DFT results

With DFT-PBEsol, we obtain for Fe4AsPO11 in #1 (remark: not the ground state) a mean atomic volume of 10.8 Å³/atom.
Calculations on RbK2NbO4 in I-42m with DFT-PBEsol yield a mean atomic volume of 21.9 Å³/atom.
With DFT-PBEsol, we obtain for TaVMo in #74 a mean atomic volume of 15.6 Å³/atom.
With HSE06+D3, we obtain for SbSeBr in #156 a mean atomic volume of 30.3 Å³/atom.
With DFT-PBEsol, we obtain for Sc8Te5S3Se2 in P1 a mean atomic volume of 22.9 Å³/atom.
Calculations on Mg2SiO4 in #227 with hybrid DFT (HSE06) yield a mean atomic volume of 9.3 Å³/atom. Experimentally, it has a volume of 9.36 Å³/atom (diffraction).
With MACE-MPA-0 (machine-learned potential), we obtain for BaSrMg2Bi4 in I4mm a mean atomic volume of 34.1 Å³/atom.
Calculations on Hf3ZrTi4As4 in #38 with DFT-PBEsol yield a mean atomic volume of 16.9 Å³/atom.
With hybrid DFT (HSE06), we obtain for Zr3N4 in #166 a mean atomic volume of 12.2 Å³/atom. When Zr3N4 (I-43d) is measured, the volume is 10.94 Å³/atom (diffraction).
Calculations on Rh3Ni2CuAl6 in #12 with DFT-PBEsol yield a mean atomic volume of 12.7 Å³/atom.
Calculations on Ta4SeS11 in Pm with r2SCAN+D3(BJ) yield a mean atomic volume of 18.9 Å³/atom.
With rev-vdW-DF2, we obtain for ordered PtS1.5Te0.5 in #6 a mean atomic volume of 19.8 Å³/atom.
With DFT-PBEsol, we obtain for fcc Pt a mean atomic volume of 15.0 Å³/atom. In the lab, it shows a volume of 15.08 Å³/atom (diffraction).
Calculations on Hf6HgBi2 in #189 with r2SCAN+rVV10 yield a mean atomic volume of 22.3 Å³/atom.
With DFT-PBEsol, we obtain for Mn2FePtNi6Pd2 in P1 a mean atomic volume of 12.0 Å³/atom.
Calculations on RhPt2Al4 in #166 with PET-OMat-S (machine-learned potential) yield a mean atomic volume of 15.4 Å³/atom.
Calculations on Fe4Ni5 in #139 with DFT (r2SCAN) yield a mean atomic volume of 11.2 Å³/atom.
Calculations on Cu2GeS2Te in #44 with PET-OMat-S (machine-learned potential) yield a mean atomic volume of 21.3 Å³/atom.
Calculations on BaRuAsF in #129 with DFT-PBEsol yield a mean atomic volume of 20.1 Å³/atom.
With DFT-PBEsol, we obtain for YP5 in P21/m a mean atomic volume of 19.5 Å³/atom.
Calculations on Pb2GeBr6 in P-31m with rVV10 yield a mean atomic volume of 33.8 Å³/atom.
With DFT-PBEsol, we obtain for CaTa2O6 in #12 a mean atomic volume of 13.7 Å³/atom. Measurements on CaTa2O6 (Pnma) find a volume of 12.41 Å³/atom (diffraction).
Calculations on Rh2NiGa3 in #123 with DFT (r2SCAN) yield a mean atomic volume of 13.0 Å³/atom.
With vdW-DF2, we obtain for V5InC2 in #71 a mean atomic volume of 12.9 Å³/atom.
Calculations on CdSiAsP in #24 with vdW-DF2 yield a mean atomic volume of 25.0 Å³/atom.
Calculations on MgLaRhSi2 in #119 with DFT (r2SCAN) yield a mean atomic volume of 18.9 Å³/atom.
With DFT-PBEsol, we obtain for LaWO4 in #15 a mean atomic volume of 13.4 Å³/atom.
With PET-OMAD-S (machine-learned potential), we obtain for Cd4SeTeS2 in #38 a mean atomic volume of 27.8 Å³/atom.
With DFT-PBEsol, we obtain for Ni2SnSb in Pmmn a mean atomic volume of 16.7 Å³/atom.
With PET-MAD-S 1.6 (machine-learned potential), we obtain for InN in P42/mnm a mean atomic volume of 16.2 Å³/atom. As measured, InN (P63mc) has a volume of 15.39 Å³/atom (diffraction).
Calculations on Sr8RhAu2 in #12 with DFT (r2SCAN) yield a mean atomic volume of 41.3 Å³/atom.
Calculations on Zr3AlC in #63 with DFT-PBEsol yield a mean atomic volume of 17.7 Å³/atom.